First-principles data

r2SCAN gives GdYSc2O6 [Pmn21] a volume of 12 Å³ per atom.

LDA gives CsBeCuS₂ [Cmme] a theoretical widest gap near the Fermi level of 1.768 eV and a theoretical gap between filled and empty levels of 1.768 eV.

PBEsol+DMFT predicts that a Hf-on-Zr substitution in ZrIr₂Ni [P4/mmm] (25% Hf substitution) has a largest lasting moment of a d shell in the paramagnet of 0.134 μB and a largest instantaneous moment of a d shell of 1.064 μB.

r2SCANh predicts that Mg₄Cd₄S₂AsTe₅ [C2] (distant dopant pair) has a theoretical widest gap near the Fermi level of 1.139 eV, a theoretical gap between filled and empty levels of 0.596 eV, a net spin moment of the cell of 1.994 μB and a largest spin moment on one atom of 0.337 μB.

PBEsol gives VMoIr₁₀ [Imm2] a formation energy of -0.2 eV per atom.

r2SCAN gives a (110) slab of InNiBi [F4̄3m] (11.2 Å thick film) a mean distance to the nearest neighbour of 2.678 Å, a distance between the film's outermost nuclei of 9.242 Å and a shortest distance between two atoms of 2.546 Å.

SevenNet-0 (machine-learned potential) predicts that an As-on-In substitution in PdIn [Pm3̄m] (on 1 of 16 sublattice sites) has a substitution energy of 0.9 eV.

HSE06 gives an In-on-W substitution in TiW₂NbSe₈ [P6̄m2] (12.5% In substitution) a density of states within about 0.4 eV of the Fermi level of 0.320 states/eV per atom.

HSE06 gives a (010) slab of CaZnAs [C2/m] (12.6 Å thick film) (remark: doubtful: it includes the strain energy of another functional's geometry) a surface energy of 0.6 J/m².

PBEsol gives Y₃Rh₂Au₃ [P6̄2m] (remark: without LO-TO splitting) a highest zone-center phonon of 195 cm⁻¹.

r2SCAN predicts that the (101) surface of BaAl2Ge2 [I4/mmm] (16.1 Å film) has a work function of 4.1 eV.

HSE06 predicts that a neutral Pd-site vacancy (site 3 of 3) in La₂Pd₄Ga₃Al [P4̄m2] (calculated in a cell of 30 atoms) has a density of states within about 0.4 eV of the Fermi level of 0.563 states/eV per atom.

r2SCAN+SOC gives La₃RhAg₂In₃ [P31m] a density of states within about 0.4 eV of the Fermi level of 0.834 states/eV per atom.

optB86b-vdW predicts that a (110) slab of IrGeP [Pmn2₁] (10.1 Å thick film) has a work function of 5.0 eV.

HSEsol gives a (100) slab of Zn₂SnGeAs₄ [I4̄] (14.4 Å thick film) an ionization energy of 5.4 eV.

r2SCAN+D3(BJ) gives a neutral Be interstitial in BeZnSe₂ [P4̄m2] (32-atom simulation cell, with respect to the elemental phases) a formation energy of 3.8 eV.

PET-OMAD-S (machine-learned potential) gives WAl₃ [I4/mmm] a volume of 15 Å³ per atom.

r2SCAN gives a (010) slab of yttrium zirconate (Y₂Zr₂O₇) [C2/m] (9.4 Å thick film) an ionization energy of 6.0 eV.

r2SCAN gives the (10-10) surface of Y4PdZn2Al [R-3m] (7.2 Å film) a mean distance to the nearest neighbour of 2.935 Å, a distance between the film's outermost nuclei of 5.845 Å and a shortest distance between two atoms of 2.753 Å.

HSE12s predicts that a Mn-on-Ir substitution in Ir₄Cu₃O₁₂ [Im3̄] (on 1 of 8 sublattice sites) (remark: doubtful: the cell isn't fully relaxed) has a density of states within about 0.4 eV of the Fermi level of 0.108 states/eV per atom, a spin polarisation near the Fermi level of -96.25 %, a net spin moment of the cell of 14 μB and a largest spin moment on one atom of 2.964 μB.

r2SCAN+SOC gives a neutral Y-site vacancy (12-fold site) in Y₆Ga₂Al [P6̄2m] (calculated in a cell of 27 atoms) a density of states within about 0.4 eV of the Fermi level of 1.128 states/eV per atom.

PET-OMat-S (machine-learned potential) gives Fe₅Pt₄Ni [Pmmm] a lowest optical phonon at the zone centre (negative if imaginary) of 48.04 cm⁻¹.

PBEsol gives BaSn₃ [P6₃/mmc] a volume of 31 Å³ per atom. In experiments on BaSn3 (P63/mmc), the volume is 30.93 Å³/atom (120 K, diffraction).

r2SCAN+D3(BJ) predicts that a Nb-on-Pt substitution in platinum ditelluride (PtTe₂) [C2/m] (on 1 of 12 sublattice sites) has a density of states within about 0.4 eV of the Fermi level of 0.319 states/eV per atom.